{"formula": "Al6AsN5", "sg": "R3", "xc": "rSCAN", "computed minimum vertical band gap [eV]": 2.762}
{"formula": "Al2Se3", "sg": "Pna21", "case": "-1.6% uniaxial strain along [100]", "xc": "PET-OMAD-S+D3(BJ) (machine-learned potential)", "strain energy per atom [meV atom⁻¹]": 1.607, "applied uniaxial stress (σ > 0 for tension) [GPa]": -1.558}
{"formula": "NiTi", "sg": "P-3", "case": "-1% uniaxial strain along [0001]", "xc": "r²SCAN", "lattice constant a [Å]": 7.241, "c lattice constant [Å]": 5.275, "D_calc [g cm⁻³]": 6.649, "mean nearest-neighbour distance [Å]": 2.466, "min. Ti–1NN distance [Å]": 2.389, "maximum first-shell bond length around titanium [Å]": 3.206, "experimental value": "unstrained NiTi (high-temperature phase, Pm-3m): density 6.45 g/cm³ (Nitinol, near-equiatomic); unstrained NiTi (P-3): a = 7.341, c = 5.27 Å (diffraction)"}
{"formula": "NbS2Se2V", "sg": "P-3m1", "case": "ferromagnetic order", "xc": "PBEsol", "D(E) averaged from about 0.4 eV below to about 0.4 eV above EF [states/eV per atom]": 0.597, "spin polarisation of the electronic states near the Fermi level [%]": 13.93, "largest single-site spin moment (m_max) [μ_B]": 1.064}
{"formula": "CdLaPS", "sg": "R-3m", "xc": "vdW-DF", "volume [Å³/atom]": 26.6}
{"formula": "MgTaRu2", "sg": "Fm-3m", "xc": "HSEsol", "computed energy band gap [eV]": 0.00}
{"formula": "BiIn4", "sg": "Cmce", "xc": "TM", "remark": "doubtful: it includes the strain energy of another functional's geometry", "formation energy from the elements [eV per atom]": 0.09}
{"formula": "Co4Mn3Si", "sg": "I4/mmm", "xc": "optPBE-vdW", "net magnetization [Bohr magnetons per atom]": 1.62}